Simulation summary

[DFT (r2SCAN)] beta-Sr2SiO4: shear modulus = 50 GPa, Young's modulus E = 126 GPa
[r²SCAN, with independent particles] Ho4PbC3 [P63/mmc]: film extinction coefficient at 193 nm = 1.19, film refractive index at 193 nm = 1.62
[DFT (r2SCAN)] rhombohedral Al4C3 [No. 166]: electronic part of the relative permittivity at the r²SCAN level = 7.24
[DFT (r2SCAN)] NpCdO4 [No. 12] (remark: the magnetic order is undecided): largest atom-resolved magnetic moment = 0.97 Bohr magnetons, saturation magnetic polarisation J_s = 0.15 T
[phonons alone in r²SCAN, at 300 K] Sc5SiSe5 [No. 12]: electron λ_mfp (300 K, r2SCAN, any SOC correction applied) = 12.3 nm, phonon-limited electrical resistivity at room temperature = 27.95 μΩ cm
[DFT (r2SCAN)] Sc3ReB7 [Cmcm] (remark: the magnetic order is undecided): total magnetic moment per atom = 0.04 μB/atom
[r²SCAN with the gap of HSE06, with independent particles] ZnAl2O4 spinel [Fd-3m]: film extinction coefficient at 532 nm = 0.00, film refractive index at 532 nm = 1.76
[DFT (r2SCAN)] Ruddlesden–Popper Sn2Ba3O7: computed band gap E_g = 2.58 eV
[Boltzmann equation in r²SCAN, with U's mass set to 183.8] ULu6O12 [No. 148], temperature: 300, grain: 20, mass of: U, mass: 183.8: wave-like tunneling fraction of the lattice thermal conductivity at room temperature from the Boltzmann transport equation in r2SCAN with the mass of one element altered = 9.37 %, 4-phonon to total scattering rate ratio τ_4ph⁻¹/τ_tot⁻¹ for heat-carrying modes with one element's mass rescaled (phonon BTE, r2SCAN, 300 K) = 19.6 %, Λ_50 at room temperature (phonon BTE, r2SCAN, mass of one element changed) = 61.7 nm, r2SCAN phonon thermal conductivity in the a direction at room temperature from Boltzmann transport theory with one element's mass artificially altered = 4.33 W/mK, κ_L along b at room temperature (r2SCAN, phonon BTE, modified mass for one element) = 4.33 W/mK, c-axis lattice thermal conductivity at room temperature from the Boltzmann transport equation in r2SCAN with the atomic mass of one element altered = 5.78 W/mK
[DFT (r2SCAN)] alpha-Co2Si: saturation magnetic polarisation J_s = 0.57 T, absolute spin polarisation at the Fermi level = 29 %, energy change from FM to the most stable non-FM ordering = 16 meV per magnetic atom
[optB86b-vdW] 1T-TiSe2 [No. 164]: volume = 21.5 A^3/atom [measured: volume = 21.60 Å³/atom (diffraction)]
[r²SCAN+rVV10] B2 CaO, (211) surface (remark: perhaps lowered by a distortion): surface energy per unit area = 0.81 J/m² [measured: CaO (Fm-3m): mean surface energy = 1.31 J/m² (296 K, total surface energy, heat of solution)]
[DFT (r2SCAN)] YBC [No. 12], (11-1) surface: vacuum work function = 3.00 eV
[DFT (r2SCAN)] Ag3CsTe3 [No. 12], (201) surface: surface energy per unit area = 0.22 J/m²
[hybrid DFT (HSE06)] Ga3BO6 [No. 62], temperature: 300: maximum directional lattice thermal conductivity κ_lat at room temperature (BTE with HSE06 force constants) = 5.27 W/mK, isotopically pure mean κ_L at room temperature (HSE06, BTE) = 4.74 W/mK, proportion of heat-carrying phonon scattering due to 4-phonon interactions at room temperature (Peierls-Boltzmann equation, HSE06 hybrid functional) = 7.8 %, cutoff MFP giving half of the total lattice thermal conductivity at room temperature by the BTE with the HSE06 hybrid functional = 20.8 nm, HSE06 lattice thermal conductivity in the a direction at room temperature from the phonon BTE = 4.15 W/mK, κ_lat along the b axis at room temperature from the phonon Boltzmann equation in HSE06 = 4.53 W/mK
[hybrid DFT (HSE06)] HgCu2SiTe3Se [No. 8]: HSE06 lattice thermal conductivity in the a direction at room temperature from the phonon BTE = 1.65 W/mK, κ_lat along the b axis at room temperature from the phonon Boltzmann equation in HSE06 = 1.78 W/mK, component of the lattice thermal conductivity tensor along c at room temperature (DFT-HSE06, BTE) = 1.56 W/mK, cutoff MFP giving half of the total lattice thermal conductivity at room temperature by the BTE with the HSE06 hybrid functional = 89.9 nm, isotopically pure mean κ_L at room temperature (HSE06, BTE) = 1.65 W/mK, proportion of heat-carrying phonon scattering due to 4-phonon interactions at room temperature (Peierls-Boltzmann equation, HSE06 hybrid functional) = 19.3 %